* LiAg2Al [P4/mmm], +0.5% biaxial strain in the (001) plane: DFT-PBE average volume per atom 16.1 Å³/atom; vs observed: unstrained LiAg2Al (Fm-3m): volume = 15.74 Å³/atom (diffraction)
* tantalum niobium carbide (TaNbC$_{2}$) [P$\bar{6}$, no. 174], on the lattice of TaNbN2: DFT-PBEsol density of states N(E) averaged over approximately E$_{F}$ ± 0.4 eV 0.581 states/eV per atom